DFT results

r²SCAN+D3(BJ) run on C₁₂H₄N₄S₃ [Pna2₁], at a pressure of 4.5 GPa finished: longest S–neighbour distance in the first coordination sphere = 1.719 Å, relative volume variation = -16.36 %
EAM (force field) run on Mo4 Ni1 Ta1 [Cmmm] (remark: without LO-TO splitting) finished: maximum zone-center phonon frequency (no LO-TO splitting) = 270 cm^-1
SevenNet-l3i5 (machine-learned potential) run on cubic K₃AlF₆, (001) in-plane biaxial strain of -1% finished: E_strained − E_unstrained = 1.003 meV/atom, direction-averaged in-plane stress σ_ip (positive for tension) = -1.004 GPa
DFT (PBEsol) run on C4 Ge1 Hf4 Sn1 [I-4] finished: average volume per atom = 17.4 Å³ per atom
r²SCAN+D3(BJ) run on ZrSe2 [P63mc] finished: Voigt–Reuss–Hill shear modulus = 20.27 GPa, Hill Young's modulus E_H = 50.64 GPa, stiffness matrix element C11 = 117.1 GPa, stiffness matrix element C12 = 24.69 GPa, stiffness matrix element C13 = 9.05 GPa
vdW-DF-cx run on Al2 O6 Zn3 [R3m] (remark: doubtful: it includes the strain energy of another functional's geometry) finished: formation energy per atom = -2.24 eV per atom
hybrid DFT (HSE06) run on At1 Ba1 K1 O6 Sr1 [F-43m] finished: computed VBM–CBM gap = 3.51 eV
DFT (PBEsol) run on Cr3Ir13 [Amm2] (remark: doubtful) finished: magnetization M = 0.04 μB per atom
HSE03 run on Co7 Ge4 Ni1 [C2/m] finished: computed VBM–CBM gap = 0.00 eV
vdW-DF2 run on At3 Bi1 [R-3] (remark: doubtful) finished: hole effective mass (harmonic mean over directions) = 1.605 m₀
SevenNet-l3i5 (machine-learned potential) run on Mg3Al2O6 [R3m] (remark: without LO-TO splitting) finished: maximum zone-center phonon frequency (no LO-TO splitting) = 703 cm^-1
DFT (r2SCAN) run on Cu6TiWSe8 [F-43m] finished: hole effective mass (harmonic mean over directions) = 0.793 m₀
DFT (r2SCAN) run on Pd2 Ta3 [I4/mmm], (100) in-plane biaxial strain of -1.5% finished: average volume per atom = 16.6 Å³ per atom
DFT (r2SCAN) run on In1 Mg2 Y3 [P-3m1] finished: stiffness matrix element C33 = 121.0 GPa, stiffness matrix element C44 = 28.00 GPa, Poisson's ratio ν_H in the Hill approximation = 0.241, aggregate compressional wave velocity V_P = 4.630 km s⁻¹, aggregate shear-wave velocity V_S = 2.706 km s⁻¹, Θ_D (elastic) = 297.8 K
DFT (LDA) run on face-centered cubic Ni, -1.5% axial strain in the [111] direction finished: density of states N(E) averaged over approximately E_F ± 0.2 eV = 1.743 states/eV per atom, mean magnitude of the group velocity on the Fermi surface = 2.734 10⁵ m/s, spin polarisation in the vicinity of the Fermi level = -78.70 %, largest local spin magnetic moment μ_spin = 0.599 μB; vs experimental value: unstrained Ni (Fm-3m): ordered moment = 0.62 μB (for Ni, neutron scattering)
PBEsol+SOC run on Am1 O2 [P4₂/mnm] finished: magnetization M = 1.55 μB per atom
SevenNet-0 (machine-learned potential) run on Hf2 Rh1 [I4/mmm] finished: min. optical phonon freq. at Γ (imag. as negative) = 76.24 cm^-1
PET-OMAD-S (machine-learned potential) run on Al1 As4 Ga5 N2 [Cm], +1.5% axial strain in the [001] direction finished: E_strained − E_unstrained = 1.278 meV/atom, stress along the uniaxial loading direction (positive for tension) = 1.603 GPa
PET-OMat-S (machine-learned potential) run on TiAg [R-3m] finished: Voigt–Reuss–Hill shear modulus = 29.78 GPa, Hill Young's modulus E_H = 81.51 GPa, energy relative to the P4/mmm phase = 48.99 meV/atom, Poisson's ratio ν_H in the Hill approximation = 0.369, aggregate compressional wave velocity V_P = 4.373 km s⁻¹, aggregate shear-wave velocity V_S = 1.995 km s⁻¹
PBEsol+DMFT run on C1 Ga1 Ti2 [R3m] finished: largest local d moment surviving at long times in the paramagnet = 0.059 μB, largest instantaneous d-electron local moment = 1.562 μB, effective mass enhancement = 1.101
TASK run on C1 O1 Te1 [R3m] (remark: doubtful) finished: m_e* = 1.73 m₀
DFT (r2SCAN) run on Co2 Cu3 Pt2 [C2/m], (001) in-plane biaxial strain of +1.5% finished: density of states N(E) averaged over approximately E_F ± 0.2 eV = 0.630 states/eV per atom, spin polarisation in the vicinity of the Fermi level = -50.82 %, largest local spin magnetic moment μ_spin = 2.003 μB
hybrid DFT (HSE06) run on F6 Ni1 Sb1 [R-3], at a pressure of 3 GPa finished: magnetization M = 0.12 μB per atom
r²SCAN+D3(BJ) run on C₁₆H₄F₁₀N₄ [P-1], at a pressure of 1 GPa (remark: doubtful) finished: m_e* = 2.78 m₀
PBEsol0 run on C₁₁H₁₅CuCl₂N₂O₂ [P1], cell parameters taken from C₁₁H₁₅AuCl₂N₂O₂ finished: computed smallest direct gap = 2.228 eV
DFT (r2SCAN) run on Al5 Ru1 Ti1 [P4/mmm], -3% equibiaxial strain in (001), other strain components zero finished: computed VBM–CBM gap = 0.00 eV
AM05 run on Bi1 Fe1 O3 [R3c] (remark: not the ground state) finished: density of states N(E) averaged over approximately E_F ± 0.2 eV = 0.599 states/eV per atom, spin polarisation in the vicinity of the Fermi level = -58.24 %, largest local spin magnetic moment μ_spin = 2.698 μB; vs experimental value: ordered moment = 3.8 μB (for Fe, approximate)
MACE-MPA-0 (machine-learned potential) run on Hf1 Mg1 O4 Zn1 [Imma] finished: min. optical phonon freq. at Γ (imag. as negative) = 69.94 cm^-1
DFT (r2SCAN) run on Ag1 Al1 Se2 [P-4m2], (001) in-plane biaxial strain of +3% finished: median ħω of optical transitions = 5.747 eV, E_strained − E_unstrained = 8.564 meV/atom, direction-averaged in-plane stress σ_ip (positive for tension) = 1.839 GPa
DFT (PBEsol) run on Y4SeO2 [R-3m] finished: K_0 = 97 GPa
hybrid DFT (HSE06) run on B1 Ba1 Bi1 S4 [C2/m] finished: computed VBM–CBM gap = 2.79 eV; vs experimental value: band gap = 2.34 eV (experimental value quoted from Geng et al.)
MACE-MPA-0 (machine-learned potential) run on Ni3 Ti4 [P6/mmm] finished: formation energy per atom = -0.30 eV per atom